compound; space group; system; method; remark; result; observed
Ti2O3; R-3c; (0001) surface, 11.5 Å film; PBEsol+D3(BJ); -; electronic density of states near the Fermi level (within about 0.2 eV) 0.859 states/eV per atom; -
fluorite-type PtAl2; Fm-3m; (1 1 0) face, 12.5 Å thick film; DFT (PBEsol); -; electronic density of states near the Fermi level (within about 0.2 eV) 0.424 states/eV per atom; -
C54 TiGe2; Fddd; -; DFT-LDA; -; electronic density of states near the Fermi level (within about 0.2 eV) 0.366 states/eV per atom; -
CoPtGeSi; Pmc2_1; (0 1 0) face, 6.0 Å thick film; DFT (PBEsol); -; electronic density of states near the Fermi level (within about 0.2 eV) 0.551 states/eV per atom; -
TaNbN2; P-6m2; (11-20) surface, 4.4 Å film; vdW-DF-cx; -; electronic density of states near the Fermi level (within about 0.2 eV) 0.793 states/eV per atom; -
beta-tin Si; -; -; DFT (PBE); -; "electronic density of states near the Fermi level (within about 0.2 eV) 0.361 states/eV per atom; average Fermi velocity 12.46 10⁵ m/s"; -
Cu2As; P4/nmm; (0 0 1) face, 11.9 Å thick film; DFT (PBE); -; electronic density of states near the Fermi level (within about 0.2 eV) 0.424 states/eV per atom; -
tetragonal WSi2; I4/mmm; (001) surface, 11.7 Å film; revPBE; -; electronic density of states near the Fermi level (within about 0.2 eV) 0.474 states/eV per atom; -
Ni3Fe; -; (111) film, about 8 Å thick; revPBE; -; "electronic density of states near the Fermi level (within about 0.2 eV) 0.784 states/eV per atom; highest spin moment of any atom 3.005 Bohr magnetons"; -
ZrTiN2; R-3m; (10-10) surface, 4.5 Å film; DFT (PBEsol); -; electronic density of states near the Fermi level (within about 0.2 eV) 0.471 states/eV per atom; -
Ti8CN3; Cmmm; (1 0 0) face, 7.0 Å thick film; DFT (r2SCAN); -; electronic density of states near the Fermi level (within about 0.2 eV) 0.840 states/eV per atom; -
ordered Zr0.5Ti0.5Si2; Amm2; (0 1 0) face, 7.2 Å thick film; DFT (PBEsol); -; electronic density of states near the Fermi level (within about 0.2 eV) 0.652 states/eV per atom; -
body-centered tetragonal In; -; (1 0 0) face, 5.0 Å thick film; DFT (PBEsol); doubtful; electronic density of states near the Fermi level (within about 0.2 eV) 0.558 states/eV per atom; -
HfZr2N3; P-3m1; (10-10) face, 8.3 Å thick film; DFT (PBEsol); -; electronic density of states near the Fermi level (within about 0.2 eV) 0.508 states/eV per atom; -
Ru3Pt; Imm2; (1 0 0) face, 4.1 Å thick film; DFT (PBEsol); doubtful; electronic density of states near the Fermi level (within about 0.2 eV) 1.528 states/eV per atom; -
Cu2Sb-type MnAlGe; -; -; DFT (PBEsol); -; "electronic density of states near the Fermi level (within about 0.2 eV) 0.533 states/eV per atom; spin polarization near the Fermi level -49.87 %; highest spin moment of any atom 1.734 Bohr magnetons"; ordered moment = 1.4 μB (powder, for Mn, neutron diffraction)